First-principles data

- ordered Ta0.25Nb0.75P (P1, No. 1), C2 configuration: HSEsol theoretical band gap 0.0 eV
- Sr2ZrTiO6 (Fm-3m), on the lattice of Ba2ZrTiO6: LAK theoretical minimum direct band gap 2.809 eV
- Co9Pt2Pd (P4/mmm, No. 123): LDA cell volume per atom 11 Å³/atom
- Li4WO4 (I4/m), -1.5% uniaxial strain along [100]: PBEsol cell volume per atom 10 Å³/atom
- ordered W0.5Mo0.5Si2 (C2/m, No. 12), under biaxial strain of +2% in the (001) plane: PET-OMAD-S (machine-learned potential) cell volume per atom 14 Å³/atom
- δ-tantalum mononitride: PBEsol cell volume per atom 10 Å³/atom; vs measured: TaN (P6/mmm): volume 11.31 Å³/atom (diffraction)
- CuO (copper(II) oxide) (P6_3mc, No. 186): PBEsol C13 143.8 GPa, C33 279.2 GPa, C44 18.36 GPa, Poisson's ratio (Hill) 0.437, polycrystalline longitudinal sound velocity 5.432 km s⁻¹, transverse sound velocity vt of the polycrystalline aggregate 1.818 km s⁻¹; vs measured: CuO (C2/c): Poisson's ratio 0.31 (polycrystal, measured elastic data extrapolated to full density)
- Li2GeMn3O8 (Cmc21): r²SCAN magnetic moment per atom 0.0 Bohr magnetons per atom
- NbWMo2 (Fm-3m): PBE cell volume per atom 16 Å³/atom
- ordered Cd0.5Hg0.5BrI (Pmm2, No. 25): LDA cell volume per atom 33 Å³/atom
- ordered Sn0.125Si0.875 (R3, No. 146), under biaxial strain of -1.5% in the (11-20) plane: PET-OMat-S (machine-learned potential) cell volume per atom 19 Å³/atom
- LaNbO4 (P-4m2): r²SCAN harmonic mean of the directional hole effective masses 6.830 m_0